Calculated properties

monoclinic InSbS4 in P2/m, valence-band holes by r2SCAN+SOC (remark: The undoped crystal's own electrons and holes change the coefficient by 10 μV/K or more up to 10¹⁸ per cm³ at 600 K and up to 10¹⁹ at 900 K, and the second set's often at heavier doping and lower temperature too. Those values, of which some even have their sign reversed, hang on the gap, and on giving electrons and holes the same relaxation time. r2SCAN usually makes a gap too narrow. HSE06 gives these bands a gap of 1.13 eV) -> Seebeck coefficient at 600 K (doping 1e+18 per cm³) 436 μV/K, Seebeck coefficient at 600 K (doping 1e+19 per cm³) 442 μV/K, Seebeck coefficient at 600 K (doping 1e+20 per cm³) 253 μV/K, Seebeck coefficient at 600 K (doping 1e+21 per cm³) 112 μV/K
CuCoP2O7 in P1 by r2SCAN+U and HSE06 -> highest polar longitudinal frequency 1237 cm-1
chalcopyrite MgSiP2 in I-42d, electrons by HSE06+SOC -> Seebeck coefficient at 300 K (doping 1e+18 per cm³) -356 μV/K, Seebeck coefficient at 300 K (doping 1e+19 per cm³) -171 μV/K, Seebeck coefficient at 300 K (doping 1e+20 per cm³) -49 μV/K
chalcopyrite CuGaS2 in I-42d by DFT-r2SCAN -> mean linear thermal expansion at 300 K 9.4 ppm/K, mean linear thermal expansion from 300 to 1000 K 10.3 ppm/K, fully quasi harmonic thermal expansion at 300 K 9.8 ppm/K, mean Gruneisen parameter at 300 K 1.18, thermal pressure at 300 K 2.4 MPa/K, zero point swelling 0.59 % of volume [expt.: linear thermal expansion coefficient = 8 10⁻⁶/K (chalcopyrite, 295 K, X-ray diffraction)]